Calculated properties

GW (G₀W₀@PBEsol) predicts that AlB2GaN4 in Amm2, #38 has a calculated smallest direct gap of 4.554 eV.

DFT (r2SCAN) predicts that AlGaIn2O6 in P-6m2, #187 ((0001) in-plane biaxial strain of +2%, no out-of-plane cell relaxation) has a calculated smallest direct gap of 2.508 eV.

mBJ gives Ruddlesden-Popper O4SnSr2 in I4/mmm, #139 (-0.8% (110) biaxial strain) a calculated smallest direct gap of 4.893 eV. Experiment gives unstrained O4SnSr2 (Cmce) an optical gap of 4.6 eV (roughly, at an unstated temperature, by optical absorption).

hybrid DFT (HSE06) predicts that an ultrathin sheet of Bi2PbTe4 has a calculated smallest direct gap of 1.667 eV.

HSE06@PBE predicts that Mo2S3Se in P-3m1, #164 (+4.5% [1-100]/[11-20] shear strain) has a calculated smallest direct gap of 2.202 eV.

hybrid DFT (HSE06) predicts that O6Pb2TiZr in P4/mmm, #123 has a calculated smallest direct gap of 3.320 eV.

DFT (PBEsol) predicts that cubic KNbO3 (-2.4% [111] uniaxial strain, lateral dimensions fixed) has a calculated smallest direct gap of 2.073 eV.

HSE06@PBE gives Al2Ga2InP6Y in Cm, #8 a calculated smallest direct gap of 2.018 eV.

GW (G₀W₀@PBE) gives rock-salt OSr a calculated smallest direct gap of 5.091 eV. In experiments on it, the smallest direct gap is 5.79 eV (NaCl structure, 2 K, at X).

r2SCANh predicts that Al2AsGaP2 in P3m1, #156 has a calculated smallest direct gap of 2.715 eV.

RPBE predicts that Cl4Cs6O in R-3c, #167 has a calculated smallest direct gap of 2.541 eV.

DFT (r2SCAN) predicts that Rb3K3Au2O2 in P-4m2 has a calculated smallest direct gap of 0.392 eV.

HSEsol predicts that KLiTe in P4/nmm, #129 (-1.5% (001) biaxial strain) has a calculated smallest direct gap of 3.273 eV.

HSE06@PBE predicts that MoO6W in P21, #4 (ε_[010] = -2.25%, uniaxial) has a calculated smallest direct gap of 3.198 eV.

HSE06@PBE gives Zn3SSe2 in Cmc21 (-4.5% biaxial strain in the (100) plane, other dimensions held) a calculated smallest direct gap of 3.099 eV.

r2SCAN+rVV10 gives O5SbTa in I4mm, #107 (under 20 GPa) a calculated smallest direct gap of 1.715 eV.

DFT (PBE) predicts that GeO8Si3 in Fmm2, #42 has a calculated smallest direct gap of 4.775 eV.

DFT (r2SCAN) predicts that CsInS2 in I4/mcm, #140 has a calculated smallest direct gap of 2.657 eV.

LAK gives Pb2SnSe3 in P-3m1 a calculated smallest direct gap of 0.643 eV. Experimentally, Pb2SnSe3 (alloy, Fm-3m) has a band gap of 0.1 eV (film, doped, 2 K, infrared Landau-level magneto-spectroscopy).

HSE03 predicts that Ga3InSe3Te in P3m1, #156 (+3.6% [1-100]/[11-20] shear strain) has a calculated smallest direct gap of 0.802 eV.

RPBE gives AlIn3O6 in R3, #146 (-1.6% (0001) biaxial strain) a calculated smallest direct gap of 2.268 eV.

DFT (r2SCAN) predicts that ThO2 in Fm-3m (+1.8% shear strain between [001] and [110]) has a calculated smallest direct gap of 4.984 eV. Measurements on unstrained ThO2 (Fm-3m) find a band gap of 5.75 eV.

PBE+D3(BJ) gives MgZnTe2 in P3m1 a calculated smallest direct gap of 1.377 eV.

HSE06@PBE predicts that GeSi10Sn in Cm, #8 (-1% (100) biaxial strain) has a calculated smallest direct gap of 1.405 eV.

PBE0@PBE predicts that GeO2 in C2/c (+0.8% biaxial strain in the (001) plane) has a calculated smallest direct gap of 5.992 eV. Measurements on unstrained GeO2 (rutile, P42/mnm) find a band gap of 4.68 eV (10 K, optical absorption).

PBE0 gives BaO6Sc2Zr in P4/mmm, #123 a calculated smallest direct gap of 3.391 eV.

r2SCANh predicts that AlGa2Sb3 in P63mc, #186 has a calculated smallest direct gap of 0.842 eV.

GW (G₀W₀@PBE) gives InAlP2 in P3m1 a calculated smallest direct gap of 2.196 eV. When Al0.5In0.5P (alloy, F-43m) is measured, the smallest direct gap is 2.69 eV (film, 5 K).

HSE06@PBE predicts that BaSrPdO3 in Imm2 has a calculated smallest direct gap of 2.404 eV.

HSE06@PBE gives cubic O3PbZr (under 8 GPa) a calculated smallest direct gap of 3.495 eV.

HSEsol gives BaSrTi2O6 in P4/mmm a calculated smallest direct gap of 3.261 eV. In experiments on BaSrTi2O6 (alloy, Pm-3m), the smallest direct gap is 3.96 eV (film, optical transmittance).

DFT (r2SCAN) predicts that an ultrathin sheet of SbScSe3 has a calculated smallest direct gap of 1.069 eV.